Computed values

When SrTiO3 (Pm-3m) is measured, the smallest direct gap is 3.75 eV (cubic perovskite, Γ-Γ). We ran HSE06 hybrid DFT on cubic SrTiO3 in Pm-3m and found that its calculated smallest direct gap is 3.601 eV.
We ran DFT (PBEsol) on YInAlN3 in P4mm (at 12 GPa) and found that its volume is 11.4 Å³ per atom.
When a sheet of PtS2 is calculated with SevenNet-0 (machine-learned potential), the mean in-plane Young's modulus of the sheet is 34.47 N/m.
We ran PET-MAD-S 1.6 (machine-learned potential) on monoclinic HfTi₇Si₈ in Pm and found that its bulk modulus is 138 GPa.
In the lab, Mg2Sn (antifluorite, Fm-3m) at ambient pressure shows a band gap of 0.33 eV (0 K). We ran r2SCAN meta-GGA on antifluorite Mg₂Sn in Fm-3m (P = 2 GPa) and found that its calculated band gap is 0.25 eV.
When orthorhombic Y₂BiTaO₇ in Imma is calculated with MACE-MPA-0 (machine-learned potential) (remark: without LO-TO splitting), the highest zone-center phonon frequency is 955 cm⁻¹.
When tetragonal HfTiO₄ in I-4m2 (under uniaxial strain of +3% in the [001] direction, other dimensions fixed) is calculated with DFT (PBEsol), the calculated smallest direct gap is 2.484 eV.
Experimentally, Zn (P63/mmc) has a highest zone-centre phonon of 4.57 THz (hcp, 80 K, Γ3+ mode). When hcp Zn in P63/mmc is calculated with DFT (PBEsol) (remark: without LO-TO splitting), the highest zone-center phonon frequency is 153 cm⁻¹.
Experimentally, NiAl (Pm-3m) at ambient pressure has a volume of 11.96 Å³/atom (diffraction). When B2 NiAl in Pm-3m (at 10 GPa) is calculated with SCAN, the volume is 11.0 Å³ per atom.
When an isolated sheet of ReTeSe is calculated with DFT (PBE), the density of states within about 0.2 eV of the Fermi level is 0.631 states/eV per atom and the mean in-plane Young's modulus of the sheet is 94.02 N/m.
We ran DFT (PBEsol) on ScPb2TaO6 in P4/mmm and found that its volume is 13.3 Å³ per atom.
When rhombohedral GaBAsSb in R3m is calculated with revPBE, the lowest optical phonon at the zone centre (negative if imaginary) is 31.36 cm⁻¹.